DFT results

r2SCAN run on CoCu6 [R-3] finished: a = 6.702 Å, lattice parameter c = 6.199 Å, theoretical density = 9.093 g/cm^3, ⟨dNN⟩ = 2.529 Å, mean bond length at the Co site for 12-fold coordination = 2.533 Å
r2SCAN run on (10-11)-oriented rhombohedral Ir4Ru surface [#166], film thickness 9.3 Å finished: ⟨dNN⟩ = 2.618 Å, film thickness measured between the outermost atomic centers = 8.531 Å, minimum nearest-neighbour distance = 2.585 Å
PBEsol run on tetragonal RhPdCaGe2 [#119], neutral native Ca interstitial, 25-atom supercell, referenced to the pure elements finished: ΔEf = 3.7 eV
rev-vdW-DF2 run on In2TeSe [P-3m1], sheet, 1 layer finished: directionally averaged hole effective mass (harmonic mean) = 0.222 m0
optB88-vdW run on tetragonal SnPd5Si [#123] finished: D(E) averaged from about 0.4 eV below to about 0.4 eV above EF = 0.210 states/eV per atom
PBEsol+DMFT run on CrPt6In [P4/mmm], neutral Cr-on-Pt antisite (next to 4 Cr and 8 Pt), 32-atom cell finished: maximum dynamically screened moment of a d shell in the paramagnetic state = 3.085 Bohr magnetons, largest instantaneous d-electron local moment = 3.440 Bohr magnetons
PBEsol run on triclinic PbSi4Ge4C [#1] (remark: doubtful: the k-mesh, or the interpolation on it, may be too coarse) finished: a = 3.781 Å, lattice parameter b = 5.481 Å
HSEsol run on tetragonal CuMoTi6 [#139], neutral missing Mo atom, calculated in a cell of 32 atoms finished: D(E) averaged from about 0.4 eV below to about 0.4 eV above EF = 0.939 states/eV per atom
WC run on rhombohedral AuPt3Sb8 [#148] finished: D(E) averaged from about 0.4 eV below to about 0.4 eV above EF = 0.314 states/eV per atom
PBEsol run on trigonal Ga2CdSiO6 [#164], neutral Ga-on-Si antisite defect, 40-atom supercell, referenced to the pure elements (remark: doubtful) finished: ΔEf = 2.1 eV
LC-ωPBE run on delafossite CuScO2 [#166], As substitutional on O, 7.14% As-doped finished: calculated E_gap (HOMO-LUMO) = 5.462 eV, M_tot per cell = 1 Bohr magnetons, largest local magnetic moment (spin contribution) = 0.272 Bohr magnetons
HSE06 run on CaHSBr [P63mc], (11-20) surface, 8.7 Å film finished: calculated band gap = 5.2 eV
rMS-RPBEl run on TiVAl2 [P4/mmm] finished: D(E) averaged from about 0.4 eV below to about 0.4 eV above EF = 0.716 states/eV per atom
AM05 run on trigonal Ni2CoV2Si4 [#156] finished: D(E) averaged from about 0.4 eV below to about 0.4 eV above EF = 0.703 states/eV per atom, DOS spin polarization near EF = 12.93 %, largest local magnetic moment (spin contribution) = 0.552 Bohr magnetons
HSE06 run on rhombohedral CuPd3O6 [#146], neutral interstitial H atom, calculated in a cell of 40 atoms finished: D(E) averaged from about 0.4 eV below to about 0.4 eV above EF = 0.333 states/eV per atom
PBEsol run on (11-20)-oriented trigonal AlInAsSb surface [#156], film thickness 6.5 Å finished: electron affinity = 4.5 eV
r2SCAN+D3(BJ)-ATM run on triclinic ZnZr8N4 [#2], neutral missing N atom, 26-atom supercell, referenced to the pure elements finished: ΔEf = 4.3 eV
r2SCAN+D3(BJ) run on chalcopyrite magnesium silicon phosphide [#122], Cu substitutional on Mg, 1 of 16 replaced finished: M_tot per cell = 1 Bohr magnetons, largest local magnetic moment (spin contribution) = 0.251 Bohr magnetons
BEEF-vdW run on (11-20)-oriented trigonal Cu2AgRu surface [#156], film thickness 4.0 Å finished: WF = 4.6 eV
PBEsol run on monoclinic Na4SiCN4 [#12] (remark: doubtful) finished: εs = 10
HSE06 run on (0 1 0)-oriented orthorhombic GdSeO3Cl surface [#62], film thickness 10.5 Å finished: ionisation energy = 8.1 eV
r2SCAN+SOC run on rhombohedral CuAuRh2Mg4 [#166], neutral missing Cu atom, calculated in a cell of 32 atoms finished: D(E) averaged from about 0.4 eV below to about 0.4 eV above EF = 0.353 states/eV per atom
r2SCAN run on ZrReS4 [C2/m], sheet, 2 layers finished: ionisation energy = 5.9 eV
PBEsol+SOC run on L10 PtCo finished: total magnetic moment per atom = 1.1 μB per atom; vs observed: net moment 1.2 μB/atom
r2SCAN run on trigonal Zn7CdS7Se [#156], neutral interstitial O atom, 48-atom supercell, referenced to the pure elements finished: ΔEf = 0.0 eV
SevenNet-0 (machine-learned potential) run on (11-20)-oriented trigonal Cu3NiCo2 surface [#156], film thickness 6.2 Å finished: γ_surf = 1.8 J/m2
SOGGA run on tetragonal NpOSe [#129], S substitutional on Se, 1 of 8 replaced (remark: doubtful) finished: D(E) averaged from about 0.4 eV below to about 0.4 eV above EF = 1.678 states/eV per atom, DOS spin polarization near EF = 98.73 %
Stillinger-Weber (force field) run on rhombohedral Zn4HgSeTe4 [#160] finished: Hill-averaged shear modulus GH = 20.15 GPa, aggregate Young's modulus Y (VRH) = 53.70 GPa, elastic stiffness constant C11 = 78.03 GPa, elastic stiffness constant C12 = 39.35 GPa, elastic stiffness constant C13 = 39.28 GPa, elastic stiffness constant C33 = 91.33 GPa
LDA run on monoclinic Sn2Ge2Si9C [#8] (remark: doubtful: it includes the strain energy of another functional's geometry) finished: mixing energy relative to Ge4Si9C and Sn4Si9C in the Cm structure = 7.172 meV atom⁻¹
SOGGA run on monoclinic WV2TiSi8 [#3], neutral missing vanadium atom (10-fold site), calculated in a cell of 36 atoms finished: D(E) averaged from about 0.4 eV below to about 0.4 eV above EF = 0.392 states/eV per atom
r2SCAN run on monoclinic MoHfO5 [#15] (remark: doubtful) finished: directionally averaged hole effective mass (harmonic mean) = 0.631 m0
PBEsol run on cubic AgLuCs2Br6 [#225], neutral missing Cs atom, 30-atom supercell, referenced to the pure elements finished: ΔEf = 4.6 eV